DFT results

WAlGe (I4mm)
functional: SCAN
N(E) within ~0.2 eV of EF: 0.474 states/eV per atom
average band velocity magnitude at EF: 3.859 10⁵ m/s

cubic TmCd3 (Pm-3m)
functional: rMS-RPBEl
ΔEf: -0.24 eV per atom

ordered chalcopyrite zinc tin phosphide, (110) biaxial strain, ε = +3%
functional: PBEsol+D3
E(ε) − E(0): 19.34 meV per atom
half-trace of the in-plane stress tensor (compression negative): 4.510 GPa

orthorhombic scandium oxyfluoride (ScOF) (Pmmn)
functional: DSH
computed band gap Eg: 8.51 eV

tetragonal ordered Cd0.5Hg0.5Se (P-4m2)
functional: PET-OMat-S (machine-learned potential)
C44: 21.71 GPa
Poisson's ratio (Hill): 0.345
polycrystalline longitudinal sound velocity: 3.109 km/s
polycrystalline transverse sound velocity: 1.514 km/s
elastic Debye temperature θD: 162.3 K

TaPd9Ga2 (I4/mmm), I4/mmm order with 56% unlike pairs
functional: hybrid DFT (HSE06)
remark: doubtful: it includes the strain energy of another functional's geometry
ΔEf: -0.67 eV per atom

hexagonal indium arsenide (InAs) (P6_3mc), cell parameters taken from InSb
functional: DFT (r2SCAN)
remark: without LO-TO splitting
maximum zone-center phonon frequency (no LO-TO splitting): 159 cm-1
observed: unstrained InAs (zincblende, F-43m): highest zone-centre phonon = 217.4 cm⁻¹ (300 K, polarized micro-Raman)

monoclinic ordered Hf0.5Zr0.25Ti0.25N (C2/m), +2% strain along [100], no Poisson relaxation
functional: DFT (r2SCAN)
mean nearest-neighbour distance: 2.215 Å
minimum distance from Zr to its nearest neighbors: 2.277 Å
maximum first-shell bond length around zirconium: 2.297 Å

RuPdSi (P4/nmm)
functional: SevenNet-0 (machine-learned potential)
remark: doubtful: it relaxed to a cell whose proportions differ from the given one's by over 8%; without LO-TO splitting
maximum zone-center phonon frequency (no LO-TO splitting): 351 cm-1

trigonal W2TiS2Se4 (P3m1)
functional: PBEsol+DMFT
largest lasting magnetic moment of any d shell in the paramagnetic regime: 0.078 μB
largest instantaneous d-shell magnetic moment: 1.462 μB
quasiparticle mass renormalisation: 1.078

rhombohedral Ti2CuAl4 (R-3m)
functional: DFT-LDA
N(E) within ~0.2 eV of EF: 0.706 states/eV per atom

tetragonal Cs2TcFCl5 (I4mm)
functional: r²SCAN+SOC
V/N: 29.6 Å³/atom

tetragonal La2Mg5Si3 (P4mm)
functional: BEEF-vdW
589 nm reflectivity: 53.73 %
real refractive index (589 nm): 3.532
extinction coefficient k at 589 nm: 3.162
real refractive index (193 nm): 0.652
extinction coefficient k at 193 nm: 2.075

cubic Cd3MgO (Pm-3m)
functional: HSEsol+SOC
N(E) within ~0.2 eV of EF: 0.333 states/eV per atom
polycrystalline shear modulus in the Voigt-Reuss-Hill approximation: 7.65 GPa
Young's modulus (Voigt–Reuss–Hill average): 22.14 GPa
C11: 71.76 GPa
C12: 67.65 GPa
C44: 16.90 GPa

tetragonal FeCoAl2 (P4/mmm)
functional: PBEsol+DMFT
largest lasting magnetic moment of any d shell in the paramagnetic regime: 0.475 μB
largest instantaneous d-shell magnetic moment: 1.671 μB
quasiparticle mass renormalisation: 1.571

Zr3ZnIn2 (P4/mmm)
functional: PET-MAD-S 1.6 (machine-learned potential)
polycrystalline shear modulus in the Voigt-Reuss-Hill approximation: 32.03 GPa
Young's modulus (Voigt–Reuss–Hill average): 85.70 GPa
C11: 120.9 GPa
C12: 63.45 GPa
C13: 79.05 GPa
C33: 107.7 GPa

tetragonal ordered LaIr2Ge0.5Si1.5 (P-4m2)
functional: DFT (r2SCAN)
length of lattice vector a: 4.228 Å
length of lattice vector c: 9.995 Å
density ρ: 11.18 g/cm3
mean nearest-neighbour distance: 2.600 Å

monoclinic sulfur (S) (C2/c)
functional: HSE06+D3
computed band gap Eg: 2.96 eV
observed: S (Fddd): band gap = 2.6 eV (300 K)

cubic NbSTe (F-43m)
functional: SevenNet-0 (machine-learned potential)
remark: doubtful: the cell is unstable against strain in DFT
polycrystalline longitudinal sound velocity: 2.904 km/s
polycrystalline transverse sound velocity: 1.224 km/s
elastic Debye temperature θD: 141.2 K

cubic CoPt7 (Fm-3m), (001) biaxial strain, ε = +1%
functional: HISS
computed band gap Eg: 0.00 eV

Co2AgSn4 (R-3m)
functional: DFT (r2SCAN)
N(E) within ~0.2 eV of EF: 0.508 states/eV per atom
polycrystalline shear modulus in the Voigt-Reuss-Hill approximation: 43.92 GPa
Young's modulus (Voigt–Reuss–Hill average): 114.4 GPa
C11: 152.0 GPa
C12: 71.03 GPa
C13: 63.38 GPa

tetragonal NaLi2MoO4 (I-42m)
functional: r²SCAN-L
computed band gap Eg: 0.49 eV

Fe3Al2 (Fdd2), -2.4% biaxial strain in the (010) plane
functional: DFT (PBEsol)
maximum first-shell bond length around aluminum: 2.981 Å
strain perpendicular to the (010) plane: 1.750 %

Ba3FeTa2O9 (P-3m1)
functional: CHGNet 0.3.0 (machine-learned potential)
remark: without LO-TO splitting
maximum zone-center phonon frequency (no LO-TO splitting): 793 cm-1